When ordered Ta0.25Nb0.75N [No. 166] (under 1.5 GPa) is calculated with PET-OMat-S (machine-learned potential), the average volume per atom is 11.0 Å3/atom. When Al1 Ga5 Sb6 [No. 21] (-4.5% (001) biaxial strain) is calculated with PET-MAD-S 1.6 (machine-learned potential), the average volume per atom is 27.6 Å3/atom. We ran LDA on ordered ZnS0.5Se0.5 [No. 156] and found that its cell length a is 3.839 Å, its c-axis lattice parameter is 6.317 Å, its mass density is 4.981 g/cc, its average nearest-neighbor distance is 2.327 Å, its shortest S–neighbor distance in the first coordination shell is 2.297 Å and its first-shell S bond distance (max.) is 2.329 Å. When 1T-TiTe2 [No. 164] (uniaxial strain ε = +1.2% along [1-100]) is calculated with PBE+D3(BJ), the mean lateral strain ε_lat is -0.289 %. When ordered Ge0.5Si0.5O2 [No. 216] is calculated with PBEsol, the electron band mass is 0.49 m0. When ordered Si0.5Ge0.5 [No. 11] (+1% (001) biaxial strain) is calculated with PBEsol, the hole effective mass (harmonic mean over directions) is 0.140 m0, the E_strain is 2.425 meV atom⁻¹ and the average in-plane normal stress (+ tensile, − compressive) is 1.802 GPa. When Hf1 Nb2 Si8 V1 [No. 44] is calculated with MACE-MPA-0 (machine-learned potential), the average volume per atom is 14.8 Å3/atom. We ran PBEsol on ordered ZrSi0.75Ge0.25 [No. 10] (remark: doubtful: it includes the strain energy of another functional's geometry) and found that its enthalpy of formation is -0.65 eV per atom. We ran PBE on Ti2NbVO8 [C2/m] (at 6 GPa) and found that its net magnetic moment μ is 0.17 Bohr magnetons per atom. We ran PBEsol on PbHfO3 [I4/m] and found that its hole effective mass (harmonic mean over directions) is 1.218 m0. We ran PBE0 on As2 Mg3 [No. 224] (+0.8% (001) biaxial strain) and found that its calculated minimum direct band gap is 2.178 eV. In experiments on unstrained As2 Mg3 (cubic, Ia-3), the band gap is 2.6 eV. We ran PBE+D3(BJ) on ordered FeTa2S2.5Se2.5 [No. 8] (ferromagnetically ordered) and found that its net magnetic moment μ is 0.10 Bohr magnetons per atom. When Ga1 Ir3 [No. 221] is calculated with rev-vdW-DF2, the enthalpy of formation is 0.02 eV per atom. When CsCdBr3 [P63/mmc] is calculated with r2SCAN+D3(BJ), the calculated minimum direct band gap is 3.522 eV. In the lab, it shows an optical gap of 4.1 eV (experimental value quoted from earlier work). We ran PBE+U on Nb2 O8 Pb3 [No. 5] and found that its hole effective mass (harmonic mean over directions) is 1.152 m0. When Ag1 La1 O6 V2 [No. 123] (under 8 GPa) is calculated with optB88-vdW (remark: doubtful), the spin polarization near the Fermi level is 15.78 %. When CaMgNH [I-4m2] is calculated with r2SCAN, the enthalpy of formation is -0.74 eV per atom. We ran MACE-MPA-0 (machine-learned potential) on InGa6Sb7 [Imm2] and found that its average volume per atom is 30.7 Å3/atom. We ran PET-MAD-S 1.6+D3(BJ) (machine-learned potential) on Br2Cl3F3 [Cm] and found that its lowest ω_opt(Γ) (< 0 if imaginary) is 53.07 cm^-1. We ran PBE0@PBE on cubic BAs [F-43m] and found that its calculated minimum direct band gap is 4.724 eV. In the lab, it shows a smallest direct gap of 4.12 eV (zinc blende, 300 K, spectroscopic ellipsometry). When rutile-type SiO2 is calculated with revPBE, the enthalpy of formation is -2.41 eV per atom. When SiO2 (P42/mnm) is measured, the formation enthalpy is -874.4 kJ/mol (stishovite, 298 K). When CsCl-type MnRh is calculated with r2SCAN+rVV10, the average volume per atom is 13.7 Å3/atom. Experimentally, it has a volume of 14.20 Å³/atom (diffraction). When Cr1 Fe1 O4 Sr1 [No. 36] is calculated with PBE+U, the net magnetic moment μ is 0.00 Bohr magnetons per atom. We ran PBEsol on Hf2Ti2VN5 [C2/m] (+2% biaxial strain in the (001) plane) and found that its average volume per atom is 10.4 Å3/atom.